Simulation summary

We ran r2SCAN+rVV10 on Mo3S4 (R-3) and found that its enthalpy of formation is -0.78 eV atom⁻¹.
When TmRhSb (Pnma) is calculated with RPBE (remark: −0.07 eV and −0.32 eV on other faces), the DFT-RPBE adsorption energy E_ads of N is -1.55 eV.
We ran r2SCAN meta-GGA on Y₄HfN₄ (R3̄m) and found that its net spin moment is 0.00 μB per atom.
We ran r2SCAN meta-GGA on tetratin triphosphide (R3̄m) and found that its net spin moment is 0.00 μB per atom.
When Mg₂RhCu₃ (R3̄m) (pH: 7) is calculated with a Pourbaix diagram (r2SCAN, with tabulated energies of ions and oxides), the Gibbs free energy relative to the stable Pourbaix phases at −1 V and pH 7 is 0.940 eV atom⁻¹, the atomic fraction lost to dissolution or gas evolution at pH 7 and −1 V (excluding O and H) is 0.00 % and the volume of O-bearing solid corrosion products normalized to the volume of material consumed (pH 7, −1 V) is 0.00.
When Li₂HgSnSe₄ (I4̄2m) is calculated with r2SCAN+rVV10, the enthalpy of formation is -0.79 eV atom⁻¹.
We ran HSE06 hybrid DFT on KLaSi(CN₂)₄ (P2₁2₁2) and found that its calculated smallest direct gap is 5.28 eV and its calculated band-gap energy (incl. SOC) is 5.23 eV.
When Sn15ReTe16 (R3m) is calculated with r2SCAN+rVV10, the bulk modulus K is 39 GPa.
When Mg2ZnO3 (P-3m1) is calculated with the study of doping limits (r2SCAN, against HSE06's band edges), the n-type pinning energy below the CBM is 1.02 eV, the p-type dopability limit above the valence band edge is 0.54 eV and the min(n-type doping limit below CBM, p-type doping limit above VBM) is 0.54 eV.
We ran r2SCAN meta-GGA on Cd2SiO4 (Fddd) (no spin) and found that its atomic volume is 12.5 Å³ per atom.
We ran HSE06 hybrid DFT on CuGeAsSe (Pca2₁) and found that its calculated smallest direct gap is 0.70 eV and its calculated band-gap energy (incl. SOC) is 0.64 eV.
We ran HSE06 hybrid DFT on In₅As₃S₃ (Cm) and found that its calculated smallest direct gap is 1.50 eV and its calculated band-gap energy (incl. SOC) is 1.45 eV.
We ran r2SCAN meta-GGA on Ge₂SeS (P2₁/m) and found that its elastic shear modulus is 17 GPa and its E is 41 GPa.
We ran r2SCAN meta-GGA on TiCu3Al (R-3m) and found that its bulk modulus K is 142 GPa.
When Sc₅Pd₄Si₆ (Immm) is calculated with r2SCAN meta-GGA, the net spin moment is 0.00 μB per atom.
When CaZn2N2 (P-3m1) (elements: metals) is calculated with r2SCAN meta-GGA, the lowest E_f (antisite pair) is 3.09 eV.